Simulation summary

crystal; symmetry; case; experiment; theory; remark; highest optical phonon frequency at Γ [cm^-1]
AlSiCN; P3m1, No. 156; under biaxial strain of +2.4% in the (0001) plane; -; r2SCAN meta-GGA; without LO-TO splitting; 774
Ba₆NaCd₂In₃ intermetallic; Immm, No. 71; under biaxial strain of -1% in the (010) plane; -; DFT (PBEsol); without LO-TO splitting; 131
Fe₂PtPd intermetallic; Cmmm, No. 65; -; -; EAM (force field); without LO-TO splitting; 259
Ag2CdSnS3Se; Cm; -; -; DFT (PBEsol); without LO-TO splitting; 323
silver zinc gallium selenide AgZnGaSe₃; Cm, No. 8; -; -; DFT (PBEsol); without LO-TO splitting; 262
In2Ga5P7; R3m; -; -; DFT (PBEsol); without LO-TO splitting; 380
Y₄SbP₂Se; P2/m, No. 10; -; -; r2SCAN meta-GGA; without LO-TO splitting; 296
RbNaCdSnS₄; I-4, No. 82; -; -; DFT (PBEsol); without LO-TO splitting; 347
Ca3AlGa2Si2NbO14; C2; -; -; DFT (PBEsol); without LO-TO splitting; 974
gold tin arsenide AuSnAs; P3m1, No. 156; -; -; r2SCAN meta-GGA; without LO-TO splitting; 127
Ag₅In intermetallic; P-62m, No. 189; -; -; HSE06 hybrid DFT; without LO-TO splitting; 153
CsAuTe; Cmcm; -; -; PBEsol+D3(BJ); without LO-TO splitting; 202
Sc3As2S; Immm; at 20 GPa; -; DFT (PBEsol); without LO-TO splitting; 389
ordered Sc₀.₂₅In₀.₂₅Al₀.₅N; P2/m, No. 10; -; -; DFT (PBEsol); without LO-TO splitting; 657
nickel(II) orthosilicate; Fd-3m, No. 227; under biaxial strain of +3% in the (111) plane; unstrained Ni2SiO4 (Fd-3m): highest zone-centre phonon 848 cm⁻¹ (Raman); rigid-ion Morse (force field); without LO-TO splitting; 854
T′-lanthanum cuprate; -; -; La2CuO4 (Cmce): highest zone-centre phonon 684 cm⁻¹ (10 K, infrared reflectance with Kramers-Kronig analysis); HISS; without LO-TO splitting; 522
NbTi5C6; P-3m1; -; -; GFN1-xTB (tight binding); without LO-TO splitting; 631
ordered Cd₀.₈Zn₀.₂Se₀.₄Te₀.₆; R3m, No. 160; -; -; Stillinger-Weber (force field); without LO-TO splitting; 286
barium strontium chloride Ba₂SrCl₆; P-62m, No. 189; -; -; DFT (PBEsol); without LO-TO splitting; 228
Si₂Ge₃C; Imm2, No. 44; -; -; r2SCAN meta-GGA; without LO-TO splitting; 651
Ruddlesden-Popper Rb₃Cd₂Cl₇; -; -; -; HSE06 hybrid DFT; without LO-TO splitting; 232
Be₂Zn₃Se₄Te; R3m, No. 160; -; -; SevenNet-0+D3(BJ) (machine-learned potential); without LO-TO splitting; 528
CuAu₂Zn intermetallic; I-4m2, No. 119; -; -; r2SCAN meta-GGA; without LO-TO splitting; 160
Sc₂AuIn intermetallic; P4/mmm, No. 123; pressurized to 2 GPa; -; PET-OMat-S (machine-learned potential); without LO-TO splitting; 225
molybdenum silicide Mo₂Si; I4/mcm, No. 140; -; -; HSE06 hybrid DFT; without LO-TO splitting; 475
Hf₂Sn intermetallic; I4/mcm, No. 140; -; -; DFT (PBEsol); without LO-TO splitting; 258
TlBiSTe; R3m, No. 160; lattice parameters set to KBiSTe values; -; r2SCAN meta-GGA; without LO-TO splitting; 176
B2 PdIn; -; under biaxial strain of +1% in the (111) plane; -; PET-MAD-S 1.6 (machine-learned potential); without LO-TO splitting; 139
LaNi₄Ag intermetallic; F-43m, No. 216; -; -; r2SCAN meta-GGA; without LO-TO splitting; 262
iron cobalt germanide Fe₂CoGe; P4/mmm, No. 123; under biaxial strain of -1% in the (100) plane; -; PET-OMat-S (machine-learned potential); without LO-TO splitting; 284
copper aluminum gallium oxide CuAl₄GaO₈; R3m, No. 160; -; -; HSE06 hybrid DFT; without LO-TO splitting; 807
BaAgInSn2; Imm2; -; -; DFT (PBEsol); without LO-TO splitting; 163